Calculated properties

trigonal lead(II) iodide (PbI2) [P31c] | GGA-PBE | average volume per atom: 47.8 A^3/atom [lab value: PbI2 (R-3m): volume 41.84 Å³/atom (diffraction)]
orthorhombic Cs2AgTaS4 [Fddd] | GGA-PBE | theoretical density: 4.14 g/cm3 | energy above the lowest-energy combination of other phases: 17 meV per atom | cohesive energy Ec: 4.13 eV per atom
rhombohedral barium bismuthate | r2SCANh | calculated smallest direct gap: 2.00 eV | theoretical density: 7.97 g/cm3 | energy above the lowest-energy combination of other phases: -29 meV per atom [lab value: BaBiO3 (orthorhombic): density 7.88 g/cm³]
ZrIrSb [F-43m] | r2SCAN+D3 | formation enthalpy: -1.11 eV per atom